DFT results

Rb<sub>2</sub>NbVCl<sub>6</sub> (P-3m1); r2SCAN+U+rVV10; largest atomic moment 2.34 μB; magnetisation 0.00 T
Sr<sub>2</sub>LaVO<sub>6</sub> (Cmc2<sub>1</sub>); HSE06; theoretical band gap 4.11 eV
Na<sub>2</sub>ZrGe<sub>2</sub>O<sub>7</sub> (C2/c); r2SCAN; volume 12.9 Å³/atom
KSbSeS (Cc); HSE06; theoretical least direct gap 1.92 eV
CdPdF4 (P21/c); r2SCAN; largest atomic moment 1.39 μB; magnetisation 0.00 T; lead of parallel spins over the best other order -38 meV per magnetic atom
rhombohedral FeVReO₇ (No. 146); r2SCAN+U; theoretical least direct gap 1.05 eV
hexagonal CsInI₄ (No. 180); PBE; volume 74.9 Å³/atom; vs measured: CsInI4 (P21/c): volume = 47.41 Å³/atom (diffraction)
AgCa2YSe4 (P4/mmm); PBEsol; density 5.15 g/cm³; states at Fermi level 0.21 per eV per atom
Y(OH)<sub>2</sub>F (P2<sub>1</sub>/m); r2SCAN+rVV10; energy of formation -2.70 eV/atom
Ca2Bi2TeCl5 (P-3m1); r2SCAN+rVV10; net moment 0.00 μB/atom
LaScSe3 (Pnma); r2SCAN; theoretical least direct gap 1.64 eV
AgCrTiS4 (P2/m); r2SCAN; energy of formation -1.05 eV/atom
Sn<sub>16</sub>ICl<sub>8</sub>F<sub>55</sub> (Pm); r2SCAN+rVV10; density 4.15 g/cm³; energy above competing phases 21 meV/atom; cohesive energy 3.89 eV/atom
(PBr3)(P4O9) (R3m); r2SCAN+D4; volume 20.7 Å³/atom
CsLi<sub>2</sub>P (Pmmn); LAK; theoretical excess of the least direct gap over the band gap in LAK 0.00 eV
Li<sub>2</sub>CuSb (F-43m); HSEsol; net moment 0.00 μB/atom